{"compound": "orthorhombic NaLaZr2O6", "space_group": "Imm2", "system": "-1% uniaxial deformation along [010]", "method": "DFT (PBEsol)", "mean atomic volume [Å³/atom]": 13}
{"compound": "hexagonal ordered MgCl1.5Br0.5", "space_group": "P-6m2", "method": "PBEsol+D3(BJ)", "formation energy from the elements [eV per atom]": -1.7}
{"compound": "orthorhombic ordered Cd0.25Zn0.75Te", "space_group": "Amm2", "method": "DFT (PBE)", "computed direct band gap [eV]": 0.833}
{"compound": "Hf2As2S", "space_group": "P-3m1", "method": "DFT (PBEsol)", "remark": "without LO-TO splitting", "highest-frequency Γ mode without LO–TO splitting [cm⁻¹]": 290}
{"compound": "monoclinic PtPd2NiSi4", "space_group": "Pm", "system": "+3% uniaxial deformation along [010]", "method": "DFT (PBEsol)", "remark": "doubtful", "strain-induced change in total energy [meV/atom]": 3.959}
{"compound": "orthorhombic Mg3CdSe2Te2", "space_group": "Pmmm", "method": "DFT (r2SCAN)", "computed VBM–CBM gap [eV]": 0.6}
{"compound": "orthorhombic TiSi2O6", "space_group": "C222", "method": "DFT (PBEsol)", "a-axis length [Å]": 5.154, "b [Å]": 9.428, "cell parameter along the c axis [Å]": 5.822, "ρ_calc [g/cm^3]": 2.349, "average nearest-neighbor distance [Å]": 1.642, "smallest first-neighbour distance of silicon [Å]": 1.618}
{"compound": "tetragonal perovskite KNbO3", "system": "(001)-plane biaxial strain: -2.4%", "method": "PET-OMat-S (machine-learned potential)", "strain-induced change in total energy [meV/atom]": 2.774, "mean biaxial stress (tension positive) [GPa]": 0.199}
{"compound": "cubic La2TiNiO6", "space_group": "Fm-3m", "measured": "La2TiNiO6 (P21/c): ordered moment = 2.05 μB (for Ni, 1.5 K, neutron powder diffraction)", "method": "DFT (PBEsol)", "largest on-site spin moment [μB]": 1.504}
{"compound": "monoclinic FeNiB", "space_group": "Cm", "method": "DFT (PBE)", "mean atomic volume [Å³/atom]": 9}
{"compound": "KNO3 phase IV", "system": "(001)-plane biaxial strain: +1%", "method": "HSE06@PBE", "computed direct band gap [eV]": 5.018}
{"compound": "hexagonal Ta3SnS6", "space_group": "P6_3/mcm", "method": "r2SCAN+rVV10", "computed VBM–CBM gap [eV]": 0.0}
{"compound": "Zn7S5Se2", "space_group": "R3m", "method": "PET-OMat-S+D3(BJ) (machine-learned potential)", "lowest q = 0 optical phonon frequency ν_opt (minus sign if imaginary) [cm⁻¹]": 32.84}
{"compound": "tetragonal BaSrRu2O6", "space_group": "P4/mmm", "system": "-2% uniaxial deformation along [110]", "method": "SevenNet-0 (machine-learned potential)", "mean atomic volume [Å³/atom]": 13}
{"compound": "rhombohedral Li2TaAsO6", "space_group": "R3", "system": "constrained to the Li2TaNbO6 lattice", "method": "vdW-DF", "directionally averaged hole effective mass (harmonic mean) [m_e]": 5.545}
{"compound": "tetragonal FeCoB2", "space_group": "I-4m2", "system": "(001)-plane biaxial strain: -1.5%", "method": "DFT (PBE)", "mean atomic volume [Å³/atom]": 8}